Simulation summary

[rVV10] Al2In2SSe3 in Cm: volume = 27.1 Å³/atom
[MACE-MPA-0 (machine-learned potential)] GeMnRhTi in F-43m, biaxially strained by +0.8% in the (001) plane: volume = 13.8 Å³/atom
[optPBE-vdW] HfO2 in Pca2_1, uniaxial strain ε = +0.5% along [100]: volume = 11.3 Å³/atom; vs measured: unstrained HfO2 (P21/c): volume 11.53 Å³/atom (diffraction)
[PET-MAD-S 1.6+D3(BJ) (machine-learned potential)] CaMgO2 in Pmmn: volume = 11.4 Å³/atom
[PBEsol] CdHgZn4S2Te4 in C222: volume = 26.7 Å³/atom
[SCAN+rVV10] Rh2TaZn in I4/mmm: volume = 14.2 Å³/atom
[PET-OMAD-S+D3(BJ) (machine-learned potential)] Br2HY in P6_3/mmc: volume = 20.4 Å³/atom
[PBEsol] Mg3TiPd4 in P4/mmm: volume = 15.6 Å³/atom
[PBEsol] Ag6As2O6SSe in R3: volume = 17.2 Å³/atom
[MACE-MPA-0 (machine-learned potential)] MoNi4 in R-3m: volume = 12.0 Å³/atom; vs measured: MoNi4 (I4/m): volume 11.66 Å³/atom (diffraction)
[LDA] ZnGa2Te2Se2 in C2: volume = 26.1 Å³/atom
[SevenNet-l3i5 (machine-learned potential)] Ca2Cu3Sn in R-3m: volume = 19.6 Å³/atom
[r²SCAN] SrCa5O6 in C2/m, -1.5% biaxial strain in the (001) plane: volume = 14.0 Å³/atom
[PET-MAD-S 1.6 (machine-learned potential)] Ba2Zn4AlGaGe2 in Amm2: volume = 21.7 Å³/atom
[r²SCAN] MgRuIrSn in F-43m: volume = 15.5 Å³/atom
[r²SCAN] In3P2Sb in P3m1: volume = 28.7 Å³/atom
[TM] InPt2Sc in Fm-3m: volume = 17.4 Å³/atom
[MACE-MPA-0 (machine-learned potential)] Ir2Mo5Ti in P-4m2: volume = 15.2 Å³/atom
[HISS] CuHf2NZr in P4/mmm: volume = 16.7 Å³/atom
[r2SCAN+SOC] GeSi2Sn in P3m1: volume = 24.2 Å³/atom
[PBEsol] Cd4Mg2SeTe5 in P3m1: volume = 32.8 Å³/atom
[r²SCAN] BaF4Sr in P4/nmm, superlattice with 2/2 periodicity: volume = 17.9 Å³/atom
[HSE06] BaMgO8Si2Sr2 in P-3m1: volume = 13.1 Å³/atom
[PET-OMat-S (machine-learned potential)] HgTe in F-43m, at 1 GPa: volume = 36.0 Å³/atom; vs measured: HgTe (F-43m) at ambient pressure: volume 33.70 Å³/atom (diffraction)
[r2SCAN+SOC] C49 Si2Ti: volume = 14.2 Å³/atom; vs measured: Si2Ti (Fddd): volume 14.14 Å³/atom (diffraction)
[HSE06] WV3N4 in Cmm2: volume = 8.7 Å³/atom
[WC] SrCaMgS3 in C2/c: volume = 22.3 Å³/atom
[HSE06+D3] YHTeSe in Pm: volume = 27.6 Å³/atom
[r²SCAN] RbAu2PSe4 in I222, at 1.5 GPa: volume = 27.5 Å³/atom
[PET-OMat-S (machine-learned potential)] Al2Ga2N5Sc in R3m, biaxially strained by -1% in the (0001) plane: volume = 11.7 Å³/atom
[r2SCAN+rVV10+SOC] H6NaOsSc in F-43m: volume = 8.5 Å³/atom
[r2SCAN+D3(BJ)] Se in R-3: volume = 27.4 Å³/atom; vs measured: volume 27.51 Å³/atom (diffraction)